Crystal  Space group  Case  Functional  Remark  Result  experiment
rhombohedral ordered In0.25Ga0.75N  #160  -  r2SCAN  -  calculated band gap 0.94 eV  In0.25Ga0.75N (alloy, P63mc): band gap 2.55 eV (film, 105 nm, 295 K, optical transmission)
W8Pd  I4/mmm  -  PBEsol  -  lowest optical phonon frequency at Γ (imaginary shown as negative) 69.26 cm-1  -
monoclinic Ga3CuIn2O6  #12  +1.5% biaxial strain parallel to (001)  LDA  -  calculated band gap 0.00 eV  -
tetragonal Zr2As  #139  uniaxial strain ∥ [001]: +2%, transverse dimensions constant  HSE06  without LO-TO splitting  highest Γ-point phonon frequency 306 cm-1  -